Simulation summary

Within vdW-DF-cx, γ-TaNO (uniaxially strained by -3% along [001]) is found to have a theoretical bandgap of 2.2 eV. As measured, unstrained TaNO (C2/m) has an optical gap of 2.15 eV (roughly, at an unstated temperature).
Sc₂SbP (P6₃/mmc, hexagonal) was studied in SCAN+rVV10, where its theoretical bandgap equals 0.0 eV.